Calculations on the (1 1 0) face of orthorhombic ordered Mg₀.₅Zn₀.₅Te (Pmc2₁, no. 26) (7.8 Å film) with HSE06@PBE yield a computed bandgap of 2.86 eV.
With r²SCAN+D3(BJ)-ATM, we obtain for TiSiO4 (F-43m) an ε_∞ (isotropic average) of 2.460, a n_∞ (orientational average) of 1.569 and a birefringence (n_e − n_o) of 0.000.
With HSE06@PBE, we obtain for the (010) surface of Ta2O5 (Cmmm) (19.5 Å film) an electron affinity χ of 4.02 eV. Measurements on Ta2O5 (phase not stated) find an electron affinity of 3.3 eV.
Calculations on orthorhombic Co₅Fe₆Ni (Cmmm, no. 65) with PET-OMat-S (machine-learned potential) yield a minimum optical phonon frequency ω_min at the Γ point (imaginary modes negative) of 69.45 cm-1.
With HSE06@PBE, we obtain for orthorhombic ordered Ge₀.₅Si₀.₅O₂ (Cmmm, no. 65) a computed bandgap of 5.06 eV.
Calculations on the point defect Bi_Zr in perovskite BaS₃Zr (12.5% Bi) with r2SCAN meta-GGA yield a computed largest E_g near the Fermi energy of 0.996 eV and a computed energy gap between occupied and unoccupied states of 0.000 eV. As measured, undoped BaS3Zr (distorted perovskite, Pnma) has a band gap of 1.85 eV (ceramic, optical measurement).
Calculations on the (0 1 0) face of monoclinic La₂NiO₆Sn (P2₁/c, no. 14) (5.8 Å film) with DFT (PBE) yield a γ_surf of 0.93 J/m².
Calculations on the point defect Hf_Ca in CsCl-type CaTl (3.12% Hf) with r²SCAN+D3(BJ) yield a density of states N(E) averaged over approximately E_F ± 0.4 eV of 0.472 states/eV per atom.